RbLi₂YCl₆ [R-3, rhombohedral], at 6 GPa by r2SCAN+D3(BJ)-ATM (remark: without LO-TO splitting) => highest optical phonon frequency at Γ 378 1/cm
In₄AlPAs₄ [R3m, rhombohedral] by PET-OMat-S (machine-learned potential) (remark: without LO-TO splitting) => highest optical phonon frequency at Γ 342 1/cm
CdGeSeTe [P3m1, trigonal] by PBEsol+D3(BJ) => electronic density of states near the Fermi level (within about 0.2 eV) 0.339 states/eV per atom
AlNbO4 [I-4m2], +2% biaxial strain in the (001) plane, other dimensions held by r2SCAN meta-GGA => nearest-neighbor distance averaged over all atoms 1.946 Å, minimum first-shell distance around Al 1.912 Å, d_max from Al to its first coordination shell 1.976 Å
K₂SnBr₄ [C2/m, monoclinic] by TPSS => hole effective mass (harmonic mean over directions) 0.965 m_e
calcium oxide (CaO) [P6₃/mmc, hexagonal] by r2SCAN meta-GGA => compression modulus 94 GPa; vs experiment: CaO (Fm-3m): bulk modulus 114 GPa
MgIn₂SnAs₄ [I-42m, tetragonal], +1.5% biaxial strain in the (001) plane, other dimensions held by GW (G0W0 from HSE06) => calculated direct band gap 0.813 eV
Ti₃NbRu [R3m, rhombohedral] by PET-OMat-S (machine-learned potential) => compression modulus 142 GPa
Cu₃AgCl₄ [I-42m, tetragonal] by HSEsol (remark: without LO-TO splitting) => highest optical phonon frequency at Γ 245 1/cm
NiAlCu₂ [I-4m2, tetragonal] by DFT (PBEsol) => compression modulus 170 GPa
SrHfP2 [R-3m] by DFT (PBEsol) => lowest Γ-point phonon frequency excluding acoustic modes (imaginary reported as negative) 107.3 1/cm, ab-plane electron-phonon resistivity at 300 K 29.55 μΩ-cm, c-axis resistivity due to electron-phonon scattering at 300 K 38.20 μΩ-cm, electron-phonon coupling strength λ 0.175, conduction-electron mean free path at 300 K 15.07 nm
MnHgS₂ [P3m1, trigonal] by HSE06 hybrid DFT => ΔHf -0.70 eV atom⁻¹
chromium monocarbide (CrC) [Fm-3m, cubic], -0.8% biaxial strain in the (110) plane by PET-OMat-S (machine-learned potential) => total energy per atom referenced to zero strain 1.886 meV atom⁻¹, direction-averaged in-plane stress σip (positive for tension) -4.595 GPa
Sr₂LaSbO₆ [C2/m, monoclinic] by HSE06 hybrid DFT => calculated bandgap energy 5.48 eV
KIrTe₂ [P-3m1, trigonal] by HISS => calculated direct band gap 2.291 eV
Ga₃AlBi₃N [Pmm2, orthorhombic] by PET-OMat-S (machine-learned potential) (remark: without LO-TO splitting) => highest optical phonon frequency at Γ 655 1/cm
tantalum pentoxide (Ta₂O₅) [Cmmm, orthorhombic], at 6 GPa by B3PW91 => calculated bandgap energy 3.92 eV; vs experiment: Ta2O5 (phase not stated) at ambient pressure: band gap 3.9 eV
MgCd₃S₂Se₂ [Fmm2, orthorhombic] by r2SCAN meta-GGA => average volume per atom 26.4 Å³ per atom
Ta₅Zr [Cmmm, orthorhombic], on the lattice of Ta5Nb by PET-OMat-S (machine-learned potential) (remark: without LO-TO splitting) => highest optical phonon frequency at Γ 184 1/cm
ZrNb₄VN₆ [R3, rhombohedral] by HSE06 hybrid DFT => ΔHf -1.31 eV atom⁻¹
BaZn₃Si [I4mm, tetragonal] by r2SCAN meta-GGA => bulk resistivity at room temperature 27.5 μΩ-cm
K2CoF2Br2 [C2/m] by PBEsol+DMFT => max. long-lived d moment (PM state) 2.951 μ_B, instantaneous d-shell moment (maximum over sites) 2.964 μ_B
Al₅N₄As [Imm2, orthorhombic] by r2SCAN+rVV10 => ΔHf -1.23 eV atom⁻¹
Cs₂ScO₆Cl [Fm-3m, cubic] by HSE06 hybrid DFT => calculated bandgap energy 1.76 eV
Sr2PdCuAs2 [P-6m2] by DFT (PBEsol) (remark: without LO-TO splitting) => highest optical phonon frequency at Γ 241 1/cm
MgZnSi₂Sb₄ [I-4, tetragonal] by HSE06 hybrid DFT => calculated bandgap energy 1.12 eV
Hf₂CoCuGe₂ [P3m1, trigonal] by DFT (PBEsol) (remark: without LO-TO splitting) => highest optical phonon frequency at Γ 265 1/cm
TiWC [I4₁md, tetragonal] by r2SCAN meta-GGA => ab-plane electron-phonon resistivity at 300 K 30.88 μΩ-cm, c-axis resistivity due to electron-phonon scattering at 300 K 35.19 μΩ-cm, electron-phonon coupling strength λ 0.371, conduction-electron mean free path at 300 K 6.316 nm
BaTa2O6 [P-31m], +3% biaxial strain in the (11-20) plane, other dimensions held by r2SCAN meta-GGA => total energy per atom referenced to zero strain 17.38 meV atom⁻¹, direction-averaged in-plane stress σip (positive for tension) 5.539 GPa
zinc silicon phosphide (ZnSiP₂) [P-4m2, tetragonal] by LC-ωPBE => calculated direct band gap 6.137 eV; vs experiment: ZnSiP2 (I-42d): smallest direct gap 3.03 eV (80 K, thermoreflection)
MgLa2TiO6 [C2/m] by r2SCAN meta-GGA (remark: without LO-TO splitting) => highest optical phonon frequency at Γ 727 1/cm; vs experiment: MgLa2TiO6 (P21/c): highest zone-centre phonon 722.2 cm⁻¹ (powder, Raman)
IrNi₂Ge₄ [R-3m, rhombohedral] by r2SCAN meta-GGA => lowest Γ-point phonon frequency excluding acoustic modes (imaginary reported as negative) 71.29 1/cm